Experimentally, unstrained SrTiO3 (Pm-3m) has a volume of 11.91 Å³/atom (diffraction). PBE gives cubic perovskite strontium titanium oxide (+1.5% biaxial strain in the (001) plane) a volume of 12.5 Å3/atom. PET-OMat-S (machine-learned potential) predicts that ScTiN2 (P4/mmm) (at 5 GPa) has a volume of 10.3 Å3/atom. PBE predicts that AlNi2O4 (I41/amd, #141) (remark: not the ground state) has a volume of 9.7 Å3/atom. PET-OMat-S (machine-learned potential) gives MoTiN2O2 (C2/m, #12) (-1% biaxial strain in the (010) plane) a volume of 12.6 Å3/atom. PET-OMat-S (machine-learned potential) predicts that TiHfSr2O6 (P4/mmm, #123) (at 5 GPa) has a volume of 12.8 Å3/atom. LDA gives AlGa2NSb2 (Imm2, #44) a volume of 20.7 Å3/atom. PBEsol predicts that LaAuCdCu (F-43m) has a volume of 21.1 Å3/atom. LDA predicts that Ga2In3P3As2 (Imm2, #44) (-1.5% biaxial strain in the (010) plane) has a volume of 23.1 Å3/atom.